First-principles data

B2 VRu [Pm-3m] by PBEsol+DMFT => largest lasting moment of a d shell in the paramagnet 0.432 μB, largest instantaneous moment of a d shell 1.888 μB, mass enhancement of the quasiparticles 1.373
ZrTiPd [P4/nmm, #129] by PBEsol => lowest optical phonon at the zone centre (negative if imaginary) 87.58 cm⁻¹
Cu₄AlGaS₆ [Cm, #8], +2.4% biaxial strain parallel to (001), zero out-of-plane strain by LDA => density of states within about 0.4 eV of the Fermi level 0.545 states/eV per atom
BaIrNiGa [R3m, #160] by r2SCAN => volume 22.3 Å³ per atom
DyMn₂O₆ [P-31m, #162] by HSE06 (remark: not the ground state; doubtful: the cell isn't fully relaxed) => volume 10.7 Å³ per atom
YBi3O4Se2 [Amm2] by revTPSS => hole mass (harmonic mean over directions) 0.498 m_e
K₂CdThS₄ [P2/m, #10] by PET-MAD-S 1.6+D3(BJ) (machine-learned potential) => volume 26.0 Å³ per atom
ZnHfO₃ [R3c, #161], +0.75% [1-100] uniaxial strain by r2SCAN => volume 11.6 Å³ per atom
TiPdZnIn [F-43m, #216] by PBEsol => bulk modulus 134 GPa
Nb₃Rh [Pm-3n, #223] by PET-OMAD-S (machine-learned potential) => bulk modulus 183 GPa
Si₂CGe [R3m, #160] by HSE06 => calculated band gap 0.00 eV
Mg₂AsCl [P4/mmm, #123] by WC => volume 20.2 Å³ per atom
RbCrF₆ [R-3, #148], -3.6% (0001) biaxial strain by HSEsol => volume 14.6 Å³ per atom
MgZn3S4 [P-4m2] by PBEsol => static permittivity 8.4
TaCuGe [P4/nmm, #129] by HSE06 => calculated band gap 0.00 eV
Ce₂NBi [P4/nmm, #129] by HSE06 => volume 25.9 Å³ per atom
AgAlSe2 [P-4m2] by PBEsol => lowest optical phonon at the zone centre (negative if imaginary) 44.41 cm⁻¹, mean lattice thermal conductivity at 300 K 1.808 W/(m K), lattice thermal conductivity across the c axis at 300 K 2.050 W/(m K), mean lattice thermal conductivity at 300 K with a single isotope of each element 1.817 W/(m K)
In₄As₃P [Cm, #8] by TPSSh => calculated band gap 0.50 eV
MnFe₂Si [Fm-3m, #225], -0.8% (110) biaxial strain by PET-OMat-S (machine-learned potential) => volume 10.7 Å³ per atom [measured: unstrained MnFe2Si (Fm-3m): volume 10.92 Å³/atom (diffraction)]
Ti₂VC₂Si [P-6m2, #187] by PBEsol => volume 11.2 Å³ per atom
potassium indium double tungstate [P-3m1, #164], cell parameters taken from RbInW₂O₈ by r2SCAN => static permittivity 7.7
TiSn₃S₃Se₅ [P3m1, #156], -0.8% [1-100] uniaxial strain by r2SCAN+D3(BJ) (remark: doubtful; without LO-TO splitting) => top optical phonon 339 cm⁻¹
Ga₂TeSe [P-6m2, #187], -2.4% [11-20] uniaxial strain by PET-OMAD-S+D3(BJ) (machine-learned potential) => volume 25.0 Å³ per atom
PtCuIn₄ [I422, #97] by PBEsol => energy of formation -0.23 eV per atom
Co₃PtMn₄ [Im-3m, #229] by LDA => net moment 2.07 μB per atom
Sc2In2AlN5 [R-3m], at 4.5 GPa by revTPSS => calculated band gap 1.41 eV
yttrium vanadate [I4₁/amd, #141] by r2SCAN => density 4.239 g/cm³, mean distance to the nearest neighbour 1.806 Å, lattice constant a 7.129 Å, lattice constant c 6.285 Å, mean distance from Y to its 8 nearest neighbours 2.369 Å [measured: density 4.21 g/cm³ (zircon), a = 7.118, c = 6.289 Å (zircon type, single crystal)]
B₃N₂P [I-4m2, #119], -0.75% (110) biaxial strain by PBEsol => calculated smallest direct gap 1.406 eV
Rb5NaO2Te [P4/mmm] by HISS => elastic Debye temperature 155.0 K
ScCu₂ [P6/mmm, #191] by HSE06 (remark: doubtful: it includes the strain energy of another functional's geometry) => energy of formation -0.17 eV per atom
Zr₆Si₂P [P-62m, #189] by PBEsol => bulk modulus 142 GPa
Pt₄Hg [R-3m, #166] by PET-OMAD-S (machine-learned potential) => lowest optical phonon at the zone centre (negative if imaginary) 36.07 cm⁻¹